Compound & Space group & System & experimental value & Theory & Remark & Result \\
\hline
rhombohedral WMoN (tungsten molybdenum nitride) & R3m & (11$\bar{2}$0)-oriented surface, 4.3 Å film & - & r²SCAN & doubtful: it includes the strain energy of another functional's geometry & surface energy 3.0 J/m2 \\
β-Bi$_{2}$Pd & - & antimony-on-bismuth substitution (SbBi), under -1.2% of biaxial strain in the (001) plane, 1 in 18 & - & PBE+D3(BJ) & - & density of states within about 0.4 eV of the Fermi level 0.391 states/eV per atom \\
hexagonal yttrium oxide & P6/mmm & neutral yttrium vacancy (VY), 30-atom cell & - & PBEsol & - & mean outward shift of the defect site's first shell of neighbours 0.143 Å; largest shift of a host atom 0.266 Å \\
hexagonal Ge$_{3}$Si & P6$_{3}$mc & neutral silicon-on-germanium antisite (SiGe) (next to 1 Ge and 3 Si), 32-atom cell & - & PBE0@PBE & - & calculated widest gap near the Fermi level 1.527 eV; calculated gap between filled and empty levels 1.527 eV \\
V$_{2}$MoO$_{8}$ (vanadium molybdenum oxide) & - & hafnium-on-vanadium substitution (Hf$_{V}$) (site 2 of 2) in a sheet, 1 in 6 & - & r²SCAN & - & net spin moment of the cell 1 μB; largest spin moment on one atom 0.772 μB \\
chalcopyrite silver gallium telluride & - & (1 1 0)-oriented surface, 6.7 Å film & bulk AgGaTe2 (chalcopyrite, I-42d): band gap 1.32 eV (298 K, direct) & PBEsol & - & calculated band gap 0.8 eV \\
orthorhombic Co$_{2}$Br$_{5}$Cl & Amm2 & - & - & LDA & - & electron effective mass 1.20 m_e \\
tetragonal magnesium hafnate & I4/mcm & - & - & PBEsol & - & formation energy -3.0 eV/atom \\
tetragonal Cd$_{2}$SeTe & P$\bar{4}$m2 & neutral cadmium vacancy (VCd), 32-atom cell & - & PBEsol & - & calculated widest gap near the Fermi level 0.505 eV; calculated gap between filled and empty levels 0.000 eV \\
orthorhombic intermetallic IrCu$_{3}$Al$_{5}$ & Imm2 & (0 1 0)-oriented surface, 19.5 Å film & - & PBEsol & - & surface energy 1.2 J/m2 \\
monoclinic MoSeTe & P2$_{1}$/m & freestanding sheet, 5 layers & - & LDA & - & density of states within about 0.2 eV of the Fermi level 0.369 states/eV per atom \\
SrCuO2 & Cmcm & (001) surface, 3.9 Å film & - & PET-MAD-S 1.6 (machine-learned potential) & - & surface energy 1.1 J/m2 \\
monoclinic GeSiO$_{4}$ & P2$_{1}$/c & (0 1 0)-oriented surface, 4.4 Å film & - & r²SCAN & - & electron affinity 5.1 eV \\
beta-gallium(II) sulfide & P6$_{3}$/mmc & freestanding sheet, 3 layers & GaS (P63/mmc): ionisation energy 6.5 eV (ultraviolet photoemission in ultrahigh vacuum) & LDA & - & ionization potential 6.0 eV \\
wurtzite boron nitride & - & (11$\bar{2}$0)-oriented surface, 8.9 Å film & BN (cubic, F-43m): electron affinity -0.3 eV & HSE06@PBE & - & electron affinity 2.2 eV \\
trigonal YScInN$_{3}$ (yttrium scandium indium nitride) & P3m1 & neutral yttrium vacancy (VY), 24-atom cell, from the pure elements & - & r²SCAN & - & formation energy 9.0 eV \\
In2GaAlP4 & R3m & Hg substituting for Al, 1 in 4 & - & r²SCAN & doubtful & net spin moment of the cell 0.411 μB; largest spin moment on one atom 0.037 μB \\
Na4ZnCdS4 & I222 & (001) surface, 5.4 Å film & - & PBEsol & - & ionization potential 4.8 eV \\
MgBe2As2 & P-3m1 & (11-20) surface, 3.8 Å film & - & r²SCAN & - & surface energy 0.6 J/m2 \\
rhombohedral intermetallic NbMoAl$_{10}$ & R$\bar{3}$ & zinc-on-aluminum substitution (ZnAl) (next to 9 Al and 3 Nb), 2.5% Zn & - & r²SCAN & - & lattice constant a 4.953 Å; lattice constant c 26.32 Å; mean distance from the doped site to its 12 nearest neighbours 2.802 Å; change in volume per atom -0.024 % \\
monoclinic ZrSn$_{2}$GeSi$_{2}$N$_{8}$ & Pm & - & - & AM05 & doubtful: it includes the strain energy of another functional's geometry & energy of mixing from Sn3GeSi2N8 and Zr3GeSi2N8 in the Pm structure -7.068 meV/atom \\
beta-silicon nitride & - & (0001)-oriented surface, 5.8 Å film & - & PW91 & - & ionization potential 6.3 eV \\
trigonal Zn$_{2}$SSe & P3m1 & (11$\bar{2}$0)-oriented surface, 5.8 Å film & - & HSE06@PBE & - & ionization potential 6.8 eV \\
marcasite iron disulfide & Pnnm & - & a = 4.447, b = 5.429, c = 3.385 Å (marcasite, single crystal, 160 K, Pnnm setting, single-crystal X-ray diffraction, on the paper's own axes) & PBE & - & lattice constant a 4.440 Å; lattice constant b 5.410 Å; lattice constant c 3.390 Å \\
hexagonal HfSSe & P$\bar{6}$m2 & neutral sulfur vacancy (VS), 24-atom cell, from the pure elements & - & SCAN & doubtful: it includes the strain energy of another functional's geometry & formation energy 1.7 eV \\
PbSiGe2 & R3m & (11-20) surface, 4.2 Å film & - & PBE & doubtful: it includes the strain energy of another functional's geometry & surface energy 0.5 J/m2 \\
cubic Bi$_{3}$Sb (bismuth antimonide) & Fm$\bar{3}$m & - & - & PBE & doubtful & density of states within about 0.4 eV of the Fermi level 0.602 states/eV per atom \\
AgCuAu2Sn2 & Cmcm & - & - & LAK & doubtful: it includes the strain energy of another functional's geometry & formation energy 0.0 eV/atom \\
IrNiAs & P4/nmm & Cu substituting for Ni, 25% Cu & - & PBEsol & - & lattice constant a 3.604 Å; lattice constant c 6.162 Å; mean distance from the doped site to its 12 nearest neighbours 2.609 Å; change in volume per atom 1.451 % \\
4H-silicon carbide & - & (10$\bar{1}$0)-oriented surface, 10.7 Å film, hydrogen-capped & - & HSE06@PBE & - & electron affinity 2.0 eV \\
rhombohedral V$_{2}$CoNiSi$_{2}$ (vanadium cobalt nickel silicide) & R3m & neutral silicon vacancy (Vac$_{Si}$) (next to 3 Co and 1 Ni), 24-atom cell, from the pure elements & - & PBEsol & - & formation energy 3.3 eV \\
WMo2ReSe8 & Imm2 & - & - & r2SCAN+D3(BJ) & - & lattice constant a 3.282 Å; lattice constant b 26.07 Å; lattice constant c 5.725 Å \\